DFT results

According to BEEF-vdW, Ti₃AlC₂ in P6₃/mmc has a compression modulus of 159 GPa. In the lab, it shows a bulk modulus of 165 GPa (295 K).

According to DFT-PBE, In₂Te₃ in Imm2 has a ΔHf of -0.3 eV/atom. As measured, In2Te3 (F-43m) has a formation enthalpy of -47.4 kcal/mol, or -0.411 eV/atom (298 K, combustion calorimetry).

At the OFR2 level, D024 HfPd3 in P63/mmc shows a volume of 16 A^3/atom. Experimentally, it has a volume of 15.57 Å³/atom (diffraction).

At the BLYP level, Rb₂Cu₂TiS₄ in P4₂/mcm shows a computed min. direct gap of 1.84 eV.

According to r2SCAN0, LiBa₄Ga₅Se₁₂ in P4̄2₁c has a ΔHf of -1.5 eV/atom.

According to BLYP, cubic SrF2 in Fm-3m (remark: without LO-TO splitting) has a maximum zone-center phonon frequency (no LO-TO splitting) of 267 cm-1. Experimentally, SrF2 (Fm-3m) has a highest zone-centre phonon of 383 cm⁻¹ (fluorite, 300 K).

According to r2SCAN+D4, Ti₂AlN in P6₃/mmc has a P-wave velocity of 8.91 km/s, a shear sound velocity of 5.50 km/s and a characteristic Debye temperature Θ of 769 K. Experimentally, Ti2AlN (P63/mmc) has a longitudinal speed of sound of 8700 m/s (211 MAX phase), a transverse speed of sound of 5.1 km/s (polycrystal, ultrasonic pulse echo) and a Debye temperature of 600 K (211 MAX phase, diffraction).

According to r2SCAN+D3, TmPO4 in I41/amd (remark: without LO-TO splitting) has a maximum zone-center phonon frequency (no LO-TO splitting) of 1076 cm-1. In experiments on it, the highest zone-centre phonon is 1061 cm⁻¹ (295 K, micro-Raman).